First-principles data

According to DFT-r2SCAN, K2GeBr6 (P21/c) has a theoretical energy gap of 1.39 eV. According to vdW-DF2, ordered Sc<sub>0.5</sub>Ga<sub>0.5</sub>N (P3m1) has a theoretical energy gap of 1.74 eV. At the LAK level, PbAs2O6 (P-31m) (on the lattice of HgAs2O6) shows a theoretical energy gap of 2.48 eV. According to DFT-PBE, CrWS<sub>2</sub>Se<sub>2</sub> (P3m1) (-3% biaxial strain in the (0001) plane) has a theoretical energy gap of 0.51 eV. According to optB88-vdW, CoIrRuW (Pmmm) (+1.5% uniaxial strain along [100], other dimensions held) has a theoretical energy gap of 0.00 eV. According to SCAN, ordered AlTe<sub>0.5</sub>S<sub>0.5</sub> (Fmmm) has a theoretical energy gap of 0.00 eV. At the DFT-PBEsol level, L10 CuAu (P4/mmm) (+1% biaxial strain in the (001) plane) shows a theoretical energy gap of 0.00 eV. At the GW (G₀W₀@PBE) level, hexagonal LaCl<sub>3</sub> (-2.4% biaxial strain in the (0001) plane) shows a theoretical energy gap of 7.16 eV. Measurements on unstrained LaCl3 (P63/m) find an optical gap of 6.53 eV (10 K, luminescence excitation spectrum). According to DFT-PBEsol, YAl2InN4 (I-4m2) has a theoretical energy gap of 1.13 eV. According to GLLB-SC, cubic ZnS (-1.5% biaxial strain in the (110) plane) has a theoretical energy gap of 3.74 eV. Measurements on unstrained ZnS (β, F-43m) find a band gap of 3.6 eV (0 K). At the PBE0@PBE level, ferroelectric LiNbO3 (R3c) shows a theoretical energy gap of 6.16 eV. As measured, LiNbO3 (R3c) has an optical gap of 3.78 eV (ferroelectric, direct, optical absorption). According to r²SCAN+rVV10, cuprite (Cu<sub>2</sub>O) has a theoretical energy gap of 0.76 eV. When it is measured, the band gap is 2.2 eV (direct).